Calculated properties

revPBE+D3(BJ) run on In4Sb3P in P-43m (remark: doubtful) finished: shear modulus (Hill average) = 16.49 GPa, Young's modulus (Hill average) = 44.34 GPa, highest zone-centre vibration of the computed cell = 281.9 cm⁻¹, Poisson's ratio (Hill average) = 0.345, Vickers hardness (empirical estimate) = 2.489 GPa, longitudinal speed of sound in a polycrystal = 3.567 km/s
SevenNet-0 (machine-learned potential) run on BiSr3BaSb in #44 finished: shear modulus (Hill average) = 9.44 GPa, Young's modulus (Hill average) = 24.76 GPa, highest zone-centre vibration of the computed cell = 104.9 cm⁻¹, energy of mixing from Ba4BiSb and Sr4BiSb in the I4mm structure = 27.52 meV/atom
PET-OMAD-S+D3(BJ) (machine-learned potential) run on ordered BiSbSe1.5Te1.5 in #8 finished: shear modulus (Hill average) = 21.89 GPa, Young's modulus (Hill average) = 56.58 GPa
PBE run on zinc blende AlP finished: shear modulus (Hill average) = 46.41 GPa, Young's modulus (Hill average) = 116.8 GPa, elastic constant C11 = 123.3 GPa, elastic constant C12 = 59.29 GPa, elastic constant C44 = 59.53 GPa, Poisson's ratio (Hill average) = 0.259
PBEsol run on Cd3HgS3Se in P3m1 finished: shear modulus (Hill average) = 16.18 GPa, Young's modulus (Hill average) = 44.44 GPa, elastic constant C11 = 81.82 GPa, elastic constant C12 = 50.54 GPa
PET-MAD-S 1.6 (machine-learned potential) run on ordered GaP0.6As0.4 in #160 finished: shear modulus (Hill average) = 45.44 GPa, Young's modulus (Hill average) = 112.5 GPa, elastic constant C11 = 140.4 GPa, elastic constant C12 = 41.34 GPa, elastic constant C13 = 32.37 GPa, elastic constant C33 = 150.6 GPa
MACE-MPA-0 (machine-learned potential) run on Sc2BiAlO6 in R-3 finished: shear modulus (Hill average) = 65.70 GPa, Young's modulus (Hill average) = 170.9 GPa, elastic constant C11 = 295.9 GPa, elastic constant C12 = 133.3 GPa, elastic constant C13 = 64.89 GPa, elastic constant C33 = 209.8 GPa
SevenNet-0 (machine-learned potential) run on B2NP in #160 finished: shear modulus (Hill average) = 77.82 GPa, Young's modulus (Hill average) = 211.4 GPa, elastic constant C11 = 379.0 GPa, elastic constant C12 = 298.3 GPa, elastic constant C13 = 96.60 GPa, elastic constant C33 = 504.2 GPa
EAM (force field) run on CuCo5 in #189 finished: shear modulus (Hill average) = 65.62 GPa, Young's modulus (Hill average) = 175.3 GPa, elastic constant C11 = 259.0 GPa, elastic constant C12 = 149.3 GPa, elastic constant C13 = 112.1 GPa, elastic constant C33 = 335.4 GPa
CHGNet 0.3.0+D3(BJ) (machine-learned potential) run on zinc blende CdTe in #216 finished: shear modulus (Hill average) = 1.83 GPa, Young's modulus (Hill average) = 5.38 GPa, elastic constant C11 = 33.06 GPa, elastic constant C12 = 31.27 GPa, elastic constant C44 = 2.94 GPa, Poisson's ratio (Hill average) = 0.472; vs experiment: shear modulus = 14 GPa (polycrystal, 298 K), Young's modulus = 35.9 GPa (ceramic, 298 K, hot pressed), C11 = 53.3 GPa (single crystal, 293 K, ultrasonic), C12 = 36.5 GPa (cubic, single crystal, 300 K, ultrasonic or resonance frequency), C44 = 20.18 GPa (single crystal, 300 K), Poisson's ratio = 0.4
PET-MAD-S 1.6 (machine-learned potential) run on ordered In0.4Ga0.6P in #8 finished: shear modulus (Hill average) = 41.77 GPa, Young's modulus (Hill average) = 105.1 GPa, Poisson's ratio (Hill average) = 0.258, Vickers hardness (empirical estimate) = 6.307 GPa, longitudinal speed of sound in a polycrystal = 5.383 km/s, transverse speed of sound in a polycrystal = 3.073 km/s
PET-OMat-S (machine-learned potential) run on NiPdGeSi in #26 finished: shear modulus (Hill average) = 54.47 GPa, Young's modulus (Hill average) = 144.6 GPa, Poisson's ratio (Hill average) = 0.328, longitudinal speed of sound in a polycrystal = 5.251 km/s, transverse speed of sound in a polycrystal = 2.659 km/s, elastic Debye temperature = 365.4 K